* tetragonal Be₄MgS₅ (space group I-4, No. 82): r²SCAN+rVV10 volume per atom 15.8 Å3/atom
* post-spinel Mn₂MgO₄ (space group Pbcm, No. 57): r²SCAN+U volume per atom 9.8 Å3/atom [observed: Mn2MgO4 (I41/amd): volume = 10.88 Å³/atom (diffraction)]
* triclinic K₂GeH₂ (space group P-1, No. 2): r²SCAN volume per atom 31.7 Å3/atom
* orthorhombic Ta₅Se₈ (space group Pmma, No. 51): r²SCAN+rVV10 volume per atom 20.6 Å3/atom
* BaPbLa2Ga2O8 (space group P21): r²SCAN volume per atom 15.4 Å3/atom
* rhombohedral Zr₄Hf₃Sc₈ZnN₁₆ (space group R3m, No. 160): r²SCAN volume per atom 11.5 Å3/atom
* orthorhombic Al₄GaN₅ (space group Imm2, No. 44): r²SCAN volume per atom 10.6 Å3/atom
* monoclinic W₂NdCsO₈ (space group C2/c, No. 15): r²SCAN volume per atom 14.4 Å3/atom
* orthorhombic PdSe₂ (space group Pbca, No. 61): r²SCAN volume per atom 23.1 Å3/atom [observed: volume = 21.20 Å³/atom (diffraction)]
* tetragonal SnHgSrBa (space group P4/nmm, No. 129): r²SCAN volume per atom 34.9 Å3/atom
* rhombohedral Ge₃Ir₂Te₃ (space group R-3, No. 148): r²SCAN+rVV10 volume per atom 22.6 Å3/atom
* tetragonal InSb₂O₆ (space group P4₂/mnm, No. 136): r²SCAN+rVV10 volume per atom 12.6 Å3/atom